Simulation summary

AlF₃ (R3m) / r2SCAN meta-GGA / electronic contribution to the dielectric constant from r2SCAN: 1.80
BaZrSe₃ (Pnma) / r2SCAN meta-GGA / electronic contribution to the dielectric constant from r2SCAN: 8.11
SrZrO₃ (R3̄) / r2SCAN meta-GGA / electronic contribution to the dielectric constant from r2SCAN: 3.75
K₂Ca₂NClF₂ (R3̄m) / r2SCAN meta-GGA / electronic contribution to the dielectric constant from r2SCAN: 3.01
SrO (P6₃/mmc) / r2SCAN meta-GGA / electronic contribution to the dielectric constant from r2SCAN: 3.16 [observed: SrO (rock-salt, Fm-3m): electronic permittivity 3.45]
AlPO₄ (I4₁) / r2SCAN meta-GGA / electronic contribution to the dielectric constant from r2SCAN: 2.26 [observed: AlPO4 (P3221): electronic permittivity 2.35 (along c, optical value quoted from Weber's handbook)]
LiScO2 (I41/amd) / r2SCAN meta-GGA / electronic contribution to the dielectric constant from r2SCAN: 3.94
B₂S₃ (I2₁3) / r2SCAN meta-GGA / electronic contribution to the dielectric constant from r2SCAN: 1.80
Ag₃VO₄ (R3m) / r2SCAN meta-GGA / electronic contribution to the dielectric constant from r2SCAN: 5.40
Mg₂NbN₃ (Cc) / r2SCAN meta-GGA / electronic contribution to the dielectric constant from r2SCAN: 7.52
MgGeO₃ (R3c) / r2SCAN meta-GGA / electronic contribution to the dielectric constant from r2SCAN: 3.72
A-type Y₂O₃ (P3̄m1) / r2SCAN meta-GGA / electronic contribution to the dielectric constant from r2SCAN: 4.11 [observed: Y2O3 (Ia-3): electronic permittivity 3.7 (square of refractive index)]
YBeBO₄ (I4̄) / r2SCAN meta-GGA / electronic contribution to the dielectric constant from r2SCAN: 3.39
Al₂Si₂O₇ (C2/m) / r2SCAN meta-GGA / electronic contribution to the dielectric constant from r2SCAN: 2.89
Bi₂O₃ (I4̄3d) / r2SCAN meta-GGA / electronic contribution to the dielectric constant from r2SCAN: 4.05
ZnAl₂S₄ (Cmc2₁) / r2SCAN meta-GGA / electronic contribution to the dielectric constant from r2SCAN: 4.23